Computed values

C12H10O2PbS2 (space group P2_1/c, No. 14) was studied in r2SCAN+rVV10, where its elastic constant (C44) equals 13.7 GPa, its elastic constant (C55) equals 9.0 GPa, its elastic constant (C66) equals 9.2 GPa, its elastic constant (C15) equals -13.3 GPa, its elastic constant (C25) equals -2.6 GPa and its elastic constant (C35) equals 0.2 GPa.

Ba2Ag4SnBi3 (space group P-4m2, No. 115) was studied in r2SCAN+rVV10, where its plasma frequency equals 2.92 eV, its rms Fermi velocity equals 4.96 ×10⁵ m/s, its resistivity times mean free path equals 31.1 ×10⁻¹⁶ Ω m², its lowest plasma frequency equals 1.91 eV, its highest plasma frequency equals 3.31 eV and its resistivity times mean free path along best axis equals 25.0 ×10⁻¹⁶ Ω m².

Within r2SCAN, Sr3P4O13 (space group P-1) is found to have an electron mass (at 12° from c) of 0.48 m_e, an electron mass (at 14° from the normal to the ac plane) of 0.48 m_e and an electron mass (at 14° from a) of 0.53 m_e.

ScTiAl2 (space group P4/mmm) was studied in r2SCAN, where its electrons per atom (filled shells, Sc 3d) equals 2.0, its band centre from the Fermi level (filled shells, Sc 3d) equals -1.61 eV, its electrons per atom (filled shells, Ti 3d) equals 3.0, its band centre from the Fermi level (filled shells, Ti 3d) equals -1.46 eV, its electrons per atom (filled shells, Al 3p) equals 2.4 and its band centre from the Fermi level (filled shells, Al 3p) equals -2.77 eV.

kyawthuite (BiSbO4) was studied in r2SCAN, where its mean Bader charge (Bi) equals 2.01 e, its mean Bader charge (Sb) equals 3.11 e and its mean Bader charge (O) equals -1.28 e.

Ba3MgNb2O9 (space group P-3m1) was studied in r2SCAN, where its mean Bader basin volume (Ba) equals 21.4 Å³, its mean Bader basin volume (Mg) equals 4.7 Å³, its mean Bader basin volume (Nb) equals 8.9 Å³ and its mean Bader basin volume (O) equals 13.2 Å³.

Within r2SCAN, CoRhZnGa (space group F-43m, No. 216) is found to have an elastic constant (C11) of 237 GPa, an elastic constant (C12) of 137 GPa and an elastic constant (C44) of 109 GPa.

InP4N7 (space group Pmn21) was studied in r2SCAN, where its elastic constant (C11) equals 252 GPa, its elastic constant (C12) equals 63.6 GPa, its elastic constant (C13) equals 46.7 GPa, its elastic constant (C22) equals 245 GPa, its elastic constant (C23) equals 32.7 GPa and its elastic constant (C33) equals 282 GPa.

Within r2SCAN, Zr2TcTl (space group P4/mmm, No. 123) is found to have a volume of 20.3 Å³/atom.

Within r2SCAN, Zr4Al3C6 (space group P63/mmc) is found to have a plasma frequency of 3.17 eV, a rms Fermi velocity of 8.07 ×10⁵ m/s, a resistivity times mean free path of 39.4 ×10⁻¹⁶ Ω m², a lowest plasma frequency of 0.45 eV, a highest plasma frequency of 3.87 eV and a resistivity times mean free path along best axis of 26.5 ×10⁻¹⁶ Ω m².

K3Pm3US8 (space group R-3m, No. 166) was studied in r2SCAN+rVV10, where its distance to the next valence band of its spin equals 0.05 eV.

Sr2GeSe4 (space group P21/m) was studied in HSE06, where its theoretical least direct gap equals 2.30 eV and its theoretical band gap with spin-orbit coupling equals 2.21 eV. In experiments on Sr2GeSe4 (Ama2), the band gap is 2.0 eV (optical).